When hexagonal PtRhTi2Ge2 (P-6m2) is calculated with RPA@r²SCAN (remark: doubtful: it includes the strain energy of another functional's geometry), the formation energy is -0.75 eV/atom.
When triclinic Ga2In4AsP3Sb2 (P1) is calculated with r²SCAN+D3(BJ), the electron effective mass is 0.04 m_e.
When monoclinic In6CdZn2Y3 (C2/m) is calculated with HSEsol+SOC, the computed band gap is 0.00 eV.
We ran MACE-MPA-0 (machine-learned potential) on LiZn2InO4 (I-42m) and found that its formation energy is -1.69 eV/atom.
When tetragonal SnZrBa2O6 (P4/mmm) is calculated with PBEsol, the elastic constant C33 is 308.4 GPa, the elastic constant C44 is 88.88 GPa, the Poisson's ratio (Hill average) is 0.245, the longitudinal speed of sound in a polycrystal is 6.530 km/s, the transverse speed of sound in a polycrystal is 3.793 km/s and the elastic Debye temperature is 515.9 K.
When tetragonal AuRhLa2C (P4/mmm) is calculated with PET-MAD-S 1.6 (machine-learned potential), the elastic constant C44 is 17.91 GPa, the Poisson's ratio (Hill average) is 0.344, the longitudinal speed of sound in a polycrystal is 4.090 km/s, the transverse speed of sound in a polycrystal is 1.995 km/s and the elastic Debye temperature is 237.8 K.
We ran LDA on tetragonal InAgAuPd (I-4m2) and found that its density of states within about 0.2 eV of the Fermi level is 0.376 states/eV per atom and its mean Fermi velocity is 9.007 10⁵ m/s.
We ran rVV10 on rhombohedral Rh3CoS8 (R-3m) and found that its density is 4.727 g/cm³, its mean distance to the nearest neighbour is 2.328 Å, its lattice constant a is 6.926 Å, its lattice constant c is 15.83 Å and its mean distance from the S site to its 3 nearest neighbours is 2.365 Å.
We ran PBEsol on rutile tin dioxide (P42/mnm) (-1.5% uniaxial strain along [110]) and found that its volume is 12.1 Å³/atom. Measurements on unstrained SnO2 (P42/mnm) find a volume of 11.97 Å³/atom (diffraction).
When tetragonal MgSe (magnesium selenide) (P42/mnm) (+1.12% shear strain between [001] and [110]) is calculated with DD-r²SCANH, the computed smallest direct gap is 4.486 eV. In experiments on unstrained MgSe (zincblende, F-43m), the band gap is 4.0 eV.
We ran r2SCAN on trigonal Zn3HgPb2O6 (P3m1) (remark: without LO-TO splitting) and found that its highest zone-center phonon is 546 cm-1.
When monoclinic SnGe3O4 (Pm) is calculated with LDA (remark: doubtful: it includes the strain energy of another functional's geometry), the formation energy is -1.38 eV/atom.
When tetragonal SnBr4 (tin(IV) bromide) (I-42m) is calculated with M06-SX, the computed band gap is 4.39 eV.
When cubic WO2 (tungsten dioxide) (Fm-3m) is calculated with GAM, the volume is 10.3 Å³/atom. In experiments on WO2 (P21/c), the volume is 11.09 Å³/atom (diffraction).
We ran PET-OMat-S (machine-learned potential) on monoclinic Pb5SrTe6 (C2/m) (at 4.5 GPa) and found that its volume is 32.6 Å³/atom.
We ran PBEsol on orthorhombic MoTiTa2Si4 (Pmm2) and found that its density of states within about 0.2 eV of the Fermi level is 0.458 states/eV per atom, its shear modulus (Hill average) is 55.44 GPa, its Young's modulus (Hill average) is 151.2 GPa, its Poisson's ratio (Hill average) is 0.364, its longitudinal speed of sound in a polycrystal is 5.510 km/s and its transverse speed of sound in a polycrystal is 2.551 km/s.
When cubic CdSiF6 (Fm-3m) is calculated with HSE06, the electron effective mass is 0.56 m_e.
We ran PBEsol on Sc2In3N5 (Imm2) and found that its bulk modulus is 140 GPa.
We ran r²SCAN+rVV10 on rhombohedral NbBSe (R-3m) (-0.75% uniaxial strain along [1-100]) and found that its density of states within about 0.2 eV of the Fermi level is 0.211 states/eV per atom, its energy relative to the unstrained cell is 0.714 meV/atom and its uniaxial stress, positive in tension is -2.055 GPa.
When trigonal LiInS2 (lithium thioindate) (P3m1) is calculated with HSE06, the formation energy is -0.98 eV/atom.
We ran PBEsol on orthorhombic SnCaBa (Pnma) and found that its volume is 36.6 Å³/atom.
We ran PET-MAD-S 1.6+D3(BJ) (machine-learned potential) on monoclinic HgCdMgSe3 (Cm) (remark: without LO-TO splitting) and found that its highest zone-center phonon is 289 cm-1.
We ran r2SCAN on TiSi (Cmcm) and found that its formation energy is -0.80 eV/atom. In experiments on TiSi (Pnma), the formation enthalpy is -164.6 kJ/mol (298 K).
We ran LDA (VWN) on tetragonal RhIr5 (P4/mmm) and found that its density of states within about 0.2 eV of the Fermi level is 0.972 states/eV per atom.